Calculated properties

crystal; symmetry; system; theory; remark; result; measured
CoGeNi3Si3; No. 6; -; PBE; -; average Ni-site bond length (10 nearest neighbors) 2.519 Å; -
ordered PtS0.5SeTe0.5; No. 156; -; r²SCAN; doubtful: it includes the strain energy of another functional's geometry; E_f 0.05 eV per atom; -
antifluorite dimagnesium stannide; No. 225; at 8 GPa; PBEsol; -; volume per atom 22.3 A^3/atom; Mg2Sn (Fm-3m) at ambient pressure: volume 25.80 Å³/atom (diffraction)
ordered PbS0.5Se0.5; No. 129; -; HSE06; -; calculated direct band gap 0.902 eV; PbS0.5Se0.5 (alloy, Fm-3m): band gap 0.33 eV (300 K)
ordered HgS0.5Se0.5; No. 156; -; WC; -; E_f -0.28 eV per atom; -
VTaNbC3; P3m1; -; MACE-MPA-0 (machine-learned potential); -; "Hill shear modulus 189.3 GPa; E_VRH 473.6 GPa; elastic stiffness c11 565.1 GPa; elastic stiffness c12 178.9 GPa; elastic stiffness c13 215.7 GPa; elastic stiffness c33 502.1 GPa"; -
ordered Ge0.25Si0.75; No. 160; -; LDA; -; lowest optical phonon frequency at Γ (imaginary shown as negative) 95.32 cm^-1; -
gamma-CuTi; -; at 8 GPa; EAM (force field); -; lowest optical phonon frequency at Γ (imaginary shown as negative) 184.5 cm^-1; -
NbS8Sn2V; No. 10; -; PET-OMat-S (machine-learned potential); doubtful: it includes the strain energy of another functional's geometry; E_f -0.58 eV per atom; -
HfGeO4 (hafnium germanate); No. 166; -; PBEsol; -; E_f -2.34 eV per atom; -
Co5MnNi4; No. 156; +1.5% uniaxial strain along [1-100]; MEAM (force field); -; "elastic strain energy 1.805 meV/atom; uniaxial normal stress (compression negative) 3.446 GPa"; -
Bi2SbTe3; No. 164; -; PBEsol; -; "elastic stiffness c33 47.87 GPa; elastic stiffness c44 34.65 GPa; Voigt-Reuss-Hill Poisson ratio ν_VRH 0.356; polycrystalline P-wave velocity 3.022 km/s; polycrystalline transverse sound velocity 1.428 km/s; elastic Debye temperature θ_D 149.8 K"; -